GGA-PBEsol run on HfZrNbVN4 (P1) finished: volume per atom = 11 Å3/atom
r2SCAN+D3(BJ) run on VPt2S3Se3 (Cm) finished: volume per atom = 20 Å3/atom
PET-OMat-S+D3(BJ) (machine-learned potential) run on gallium arsenide (GaAs) (P42/mnm) finished: volume per atom = 24 Å3/atom; vs lab value: GaAs (F-43m): volume 22.59 Å³/atom (diffraction)
SevenNet-l3i5 (machine-learned potential) run on zirconium palladium germanide (Zr2PdGe2) (P4/mbm) finished: volume per atom = 18 Å3/atom